## NbRu2Ti (Fm-3m, #225)
WC results
density of states within about 0.2 eV of the Fermi level: 1.018 states/eV per atom
mean Fermi velocity: 3.115 10⁵ m/s

## zinc blende Si0.5Ge0.5, biaxial ε_∥ = -1.2%, (110) plane
MS2 results
volume: 21.0 Å³/atom

## Ba3Lu2O7 (I4/mmm, #139)
HSE06 results
volume: 16.9 Å³/atom

## MgPdGa (I4mm, #107)
SCAN results
density of states within about 0.2 eV of the Fermi level: 0.270 states/eV per atom
mean Fermi velocity: 8.928 10⁵ m/s

## L12 TaRh3 (Pm-3m), -1.2% uniaxial strain along [001]
WC results
density of states within about 0.2 eV of the Fermi level: 0.528 states/eV per atom
mean Fermi velocity: 5.320 10⁵ m/s

## Ga3AlNAs3 (Cm, #8)
PBEsol results
density: 5.106 g/cm³
mean distance to the nearest neighbour: 2.189 Å
lattice constant a: 12.56 Å
lattice constant b: 3.815 Å
lattice constant c: 6.561 Å
β of the conventional cell: 100.6 °

## Ba2AgAuO4 (C2/m, #12)
PBEsol results
remark: without LO-TO splitting
highest zone-center phonon: 578 cm-1

## PtB (I4_1/amd, #141)
r2SCAN results
calculated band gap: 0.00 eV

## NaZrPO5 (C2/c, #15)
RS-DDH results
calculated smallest direct gap: 7.243 eV

## SnO (Pmn2_1, #31), biaxial ε_∥ = +1%, (001) plane
LDA results
remark: doubtful: it relaxed to a cell whose proportions differ from the given one's by over 8%
volume: 17.2 Å³/atom
measured: unstrained SnO (P4/nmm): volume 17.46 Å³/atom (diffraction)

## CsCl-type PdIn, uniaxial strain ε = +2.25% along [111]
WC results
density of states within about 0.2 eV of the Fermi level: 0.370 states/eV per atom
mean Fermi velocity: 9.568 10⁵ m/s

## ordered InP0.2Sb0.8 (I-4, #82)
AM05 results
volume: 32.8 Å³/atom

## GaBP2 (Cm, #8)
HSE06 results
calculated band gap: 1.67 eV

## Sc3Ni2Zn (P4/mmm), -1.2% biaxial strain in the (100) plane
PBEsol results
lattice constant c: 9.449 Å
density: 5.519 g/cm³
mean distance to the nearest neighbour: 2.719 Å
shortest distance from Zn to its first shell of neighbours: 2.830 Å
longest distance from Zn to its first shell of neighbours: 3.218 Å
strain normal to the (100) plane: 1.174 %

## Rh2O3(II)-type Ga2O3, +2% [001] uniaxial strain, lateral dimensions fixed
r2SCAN results
energy relative to the unstrained cell: 4.334 meV/atom
uniaxial stress, positive in tension: 7.126 GPa

## Fe2Co (P-3m1), -1.5% biaxial strain in the (0001) plane
PET-OMat-S (machine-learned potential) results
volume: 11.2 Å³/atom

## Ba2NF (R-3m, #166)
BLYP results
volume: 24.8 Å³/atom

## ordered Sc0.25In0.25Ga0.5N (P2/m, #10)
HSE06 results
calculated band gap: 1.93 eV

## RbNa2CuSe2 (I4mm, #107)
PBEsol results
remark: doubtful
hole mass (harmonic mean over directions): 1.277 m_e

## CaAgCu (P4/nmm, #129)
MACE-MPA-0 (machine-learned potential) results
remark: without LO-TO splitting
highest zone-center phonon: 163 cm-1

## CsPb2F5 (I4/mmm, #139)
PBEsol results
lowest optical phonon at the zone centre (negative if imaginary): 46.69 cm⁻¹
mean electronic relative permittivity: 3.342
long-wavelength refractive index (mean over directions): 1.828
birefringence (extraordinary less ordinary index): -0.113

## Ba4Sr2Te5S (Cm, #8)
PBEsol results
longitudinal speed of sound in a polycrystal: 3.473 km/s
transverse speed of sound in a polycrystal: 1.977 km/s
elastic Debye temperature: 194.5 K

## TaSe2F (Imma)
HSE12s results
calculated band gap: 0.00 eV

## ordered Rb0.25K0.75AgSe (I4mm, #107)
PBEsol results
bulk modulus: 29 GPa